DFT results

CoCuSi2 (Pmn21), (100) surface, 12.0 Å film by PBE -> workfunction 4.70 eV
corundum-type indium oxide(0001) (R3̄c), 12.1 Å thin film by PBEsol+D3(BJ) -> IP 6.37 eV [measured: In2O3 (Ia-3): ionisation energy 8.15 eV]
trigonal Hf₂TiSe₆ (P3̄m1), scandium on the titanium site, 1 out of 4 by PBE -> average DOS within approximately ±0.4 eV of the Fermi level 0.147 states/eV per atom
orthorhombic silicon diselenide (Ibam), chlorine on the selenium site, doped with 25% chlorine by HSE06@PBE (remark: doubtful) -> computed largest Eg near the Fermi energy 1.142 eV [measured: undoped SiSe2 (phase not stated): band gap 2.4 eV]
trigonal silver subfluoride(101̄0) (P3̄m1), 10.0 Å thin film by SevenNet-l3i5 (machine-learned potential) -> surface energy 0.62 J m⁻²
tetragonal LiAlSi (P4/nmm), neutral lithium-on-aluminum antisite, calculated in a cell of 24 atoms by r²SCAN+D4 -> average DOS within approximately ±0.4 eV of the Fermi level 0.188 states/eV per atom
LiBaF3 (Pm-3m), neutral F interstitial, 40-atom cell by AM05 -> M_tot per cell 1 μB, maximum spin magnetic moment on a single atom 0.409 μB
molybdenum by AM05 -> average DOS within approximately ±0.4 eV of the Fermi level 0.647 states/eV per atom, orientationally averaged unscreened plasma frequency 8.479 eV, direction-averaged ρλ 6.144 10⁻¹⁶ Ω m² [measured: plasma energy 7.2 eV (295 K, Drude fit); Mo (Im-3m): product of resistivity and mean free path 7.7 10⁻¹⁶ Ω m² (film, 295 K, by Fuchs' model, Fuchs-Sondheimer fit of resistivity against thickness)]
cubic Sc₄Co₇Ge₆ (Im3̄m) by r2SCAN -> average DOS within approximately ±0.4 eV of the Fermi level 0.545 states/eV per atom
rutile germanium dioxide, indium on the germanium site, 1 out of 8 by PBEsol -> computed gap between the highest occupied and lowest unoccupied levels 0.000 eV
monoclinic TiTaSi₄ (C2/m) by PET-OMAD-S (machine-learned potential) -> formation energy -0.55 eV/atom
rhombohedral InGaPAs (R3m), tellurium on the arsenic site (next to 4 Ga), 1 out of 8 by r2SCAN (remark: doubtful) -> energy of substitution 0.86 eV
GeSnSi4N8 (Pm) by r2SCAN -> electron effective mass m* 0.42 m₀
SnSiO4 (Cmmm), (010) surface, 13.0 Å film by LDA -> electron affinity 6.55 eV
orthorhombic W₃MoSi₈ (Immm) by PBE -> lattice parameter a 4.563 Å, b-axis lattice constant 7.869 Å, unit-cell parameter c 9.127 Å
trigonal InAlPSb(112̄0) (P3m1), 8.5 Å thin film by PBE+D3(BJ) -> IP 4.87 eV